| compound | symmetry | system | theory | result | measured |
|---|---|---|---|---|---|
| PdAl12 | Cmmm | compare: mixture | DFT (LDA) | volume in LDA 16.10 Å³ per atom; formation energy in LDA -0.128 eV per atom | - |
| rhombohedral Au$_3$P$_2$ | R$\bar{3}$m | compare: mixture | DFT (LDA) | volume in LDA 18.66 Å³ per atom; formation energy in LDA -0.091 eV per atom | - |
| GaHf11N12 | P-6m2 | compare: mixture | DFT (LDA) | volume in LDA 11.51 Å³ per atom; formation energy in LDA -1.952 eV per atom | - |
| orthorhombic KVO$_3$·H$_2$O | Pna2$_1$ | compare: mixture | DFT (LDA) | volume in LDA 11.44 Å³ per atom; formation energy in LDA -2.089 eV per atom | - |
| orthorhombic Y$_3$Cu$_4$Si$_4$ | Immm | compare: mixture | DFT (LDA) | volume in LDA 15.86 Å³ per atom; formation energy in LDA -0.713 eV per atom | - |
| tetragonal YNbSi | P4/nmm | compare: mixture | DFT (LDA) | volume in LDA 19.70 Å³ per atom; formation energy in LDA -0.678 eV per atom; largest moment on an atom in LDA 0.00 μB | - |
| tetragonal Ca$_2$Pd$_8$As | P4/mmm | compare: mixture | DFT (LDA) | volume in LDA 15.90 Å³ per atom; formation energy in LDA -0.544 eV per atom | - |
| orthorhombic Ba$_2$Sc$_2$O$_5$ | Ima2 | compare: mixture | DFT (LDA) | volume in LDA 15.46 Å³ per atom; formation energy in LDA -3.485 eV per atom | - |
| orthorhombic CrOBr | Pmmn | compare: mixture | DFT (LDA) | volume in LDA 16.27 Å³ per atom; formation energy in LDA -1.429 eV per atom; largest moment on an atom in LDA 2.33 μB | volume = 17.40 Å³/atom (diffraction) |
| Na3POS3 | R3m | compare: structure | DFT (LDA) | volume in LDA 17.88 Å³ per atom; formation energy in LDA -1.301 eV per atom | Na3POS3 (Cmc21): volume = 20.36 Å³/atom (diffraction) |
| rock-salt SnAs | - | compare: structure | DFT (LDA) | volume in LDA 22.78 Å³ per atom; formation energy in LDA -0.089 eV per atom | - |
| tetragonal LaCo$_4$B$_4$ | P4$_2$/n | compare: mixture | DFT (LDA) | volume in LDA 10.10 Å³ per atom; formation energy in LDA -0.521 eV per atom | - |
| tetragonal Lu$_2$Pd | I4/mmm | compare: structure | DFT (LDA) | volume in LDA 21.75 Å³ per atom; formation energy in LDA -0.558 eV per atom | - |
| L21 Cu$_2$ZrAl | - | compare: elements | DFT (LDA) | volume in LDA 14.27 Å³ per atom; formation energy in LDA -0.384 eV per atom | - |
| WMo7N12 | Cm | compare: mixture | DFT (LDA) | volume in LDA 9.66 Å³ per atom; formation energy in LDA -0.817 eV per atom | - |
| ScAlO3 perovskite | Pnma | compare: mixture | DFT (LDA) | volume in LDA 8.98 Å³ per atom; formation energy in LDA -3.676 eV per atom | volume = 9.30 Å³/atom (293 K, diffraction) |
| monoclinic Ba$_5$Ta$_2$O$_{10}$ | C2 | compare: mixture | DFT (LDA) | volume in LDA 15.50 Å³ per atom; formation energy in LDA -3.245 eV per atom | - |
| rhombohedral Bi$_2$GeTe$_4$ | R$\bar{3}$m | compare: mixture | DFT (LDA) | volume in LDA 30.51 Å³ per atom; formation energy in LDA -0.172 eV per atom | volume = 29.61 Å³/atom (diffraction), formation enthalpy = -149.8 kJ/mol, or -0.2218 eV/atom (powder, 298 K, EMF of concentration cells) |